Computed values

In experiments on unstrained MgGeO3 (Pbca), the optical gap is 5.68 eV (polycrystal, 295 K, diffuse reflectance). According to hybrid DFT (HSE06), MgGeO₃ ilmenite (ε_[0001] = +0.5%, uniaxial) has a calculated band-gap energy of 5.99 eV.
According to evGW@r²SCAN, orthorhombic C₁₈Br₆ (No. 43) has a calculated band-gap energy of 3.11 eV.
As measured, Li3VO4 (Pmn21) has an optical gap of 3.87 eV (single crystal, UV-visible transmission edge). According to DD-RSH-CAM, cubic Li₃VO₄ (No. 217) has a calculated band-gap energy of 5.82 eV.
At the hybrid DFT (HSE06) level, URuB4 (Cmmm) (+2% uniaxial strain along [001]) shows a calculated band-gap energy of 0.00 eV.
According to B1WC, CsScMnI6 (P312) (-3% biaxial strain in the (0001) plane) has a calculated band-gap energy of 3.04 eV.
According to LAK, tetragonal Al₃B₂Sb₅ (No. 119) (-4.5% (001) biaxial strain, out-of-plane dimension fixed) has a calculated band-gap energy of 0.52 eV.
According to hybrid DFT (HSE06), hexagonal SrNiO₃ (No. 194) (at 3 gigapascals) has a calculated band-gap energy of 3.02 eV.
At the HSE06+D3(BJ) level, C9H5N (P-1) (-1.5% biaxial strain in the (001) plane) shows a calculated band-gap energy of 3.81 eV.
At the DFT (r2SCAN) level, Sc2Fe2CoAl (C2/m) (+2% biaxial strain in the (100) plane) shows a calculated band-gap energy of 0.00 eV.
According to DFT (PBEsol), monoclinic Cr₃WB₄ (No. 7) has a calculated band-gap energy of 0.00 eV.
At the BEEF-vdW level, hexagonal YSn₃N₄ (No. 194) shows a calculated band-gap energy of 0.00 eV.
In the lab, unstrained MoO3 (Pnma) shows a band gap of 2.9 eV (direct). According to hybrid DFT (HSE06), MoO₃-II (No. 11) (ε_[100] = -1.5%, uniaxial) has a calculated band-gap energy of 2.88 eV.
According to hybrid DFT (HSE06), Ti6Nb3FeRu2 (Cmmm) (-1.5% uniaxial strain along [100]) has a calculated band-gap energy of 0.00 eV.
According to WC, trigonal Ta₄Nb₅ (No. 164) has a calculated band-gap energy of 0.00 eV.
At the hybrid DFT (HSE06) level, CaS2 (Pna21) shows a calculated band-gap energy of 3.27 eV.
At the BEEF-vdW level, hexagonal In₂PbC (No. 194) shows a calculated band-gap energy of 0.00 eV.
According to optPBE-vdW, tetragonal Mo₃GeSi₅ (No. 107) (+2% (110) biaxial strain, out-of-plane dimension fixed) has a calculated band-gap energy of 0.00 eV.
At the DFT-LDA level, triclinic C₄H₂₀B₄Cl₂N₂O₆ (No. 2) shows a calculated band-gap energy of 3.74 eV.
Experimentally, unstrained TiSe2 (1T, normal (undistorted) phase, P-3m1) has a band gap of 0.08 eV (single crystal, ARPES). According to MGGAC, 1T-TiSe₂ (uniaxial ε_[11-20] = +1.5%, ε⊥ = 0) has a calculated band-gap energy of 0.00 eV.
As measured, AgFeS2 (I-42d) has a band gap of 0.88 eV (nanostructure, optical measurements on nanowire ensembles). At the DFT (PBEsol) level, hexagonal AgFeS₂ (No. 194) shows a calculated band-gap energy of 0.00 eV.
At the WC level, monoclinic Rb₄Te₃Se (No. 6) (+1.5% (001) biaxial strain) shows a calculated band-gap energy of 0.84 eV.
According to PBEsol+DMFT, Mn2Pt5Co (P3m1) has a calculated band-gap energy of 0.00 eV.
At the hybrid DFT (HSE06) level, SrCrF4 (I4/mcm) (spins ferromagnetic) shows a calculated band-gap energy of 4.36 eV.
At the rev-vdW-DF2 level, trigonal PtSn₄S₈Se₂ (No. 156) shows a calculated band-gap energy of 0.21 eV.
At the hybrid DFT (HSE06) level, trigonal MoSiGe (No. 153) (+0.75% (11-20) biaxial strain) shows a calculated band-gap energy of 0.52 eV.
According to DD-r²SCANH, triclinic C₈H₆I₄ (No. 2) (at 4.5 gigapascals) has a calculated band-gap energy of 3.31 eV.
According to hybrid DFT (HSE06), CaNbO3 (Pm-3m) (on the lattice of CaVO3) has a calculated band-gap energy of 0.00 eV.
According to DFT (PBEsol), monoclinic Sn₂Hg₂SeTe₃ (No. 12) has a calculated band-gap energy of 0.00 eV.
In experiments on In0.5Ga0.5N (alloy, wurtzite, P63mc), the band gap is 1.75 eV (film, 295 K, optical absorption). At the HSE06@PBE level, rhombohedral InGaN₂ (No. 160) (+2.4% [11-20]/[1-100] shear strain) shows a calculated band-gap energy of 1.09 eV.
According to DFT-LDA, C14H6Br2O2 (P-1) (at 8 GPa) has a calculated band-gap energy of 0.81 eV.
At the HISS level, MnCoGe (P63/mmc) (-1.5% uniaxial strain along [11-20]) shows a calculated band-gap energy of 0.00 eV.
At the HSE06+D3(BJ) level, C10H8BrN3O2 (P21/m) (-1% biaxial strain in the (001) plane) shows a calculated band-gap energy of 3.30 eV.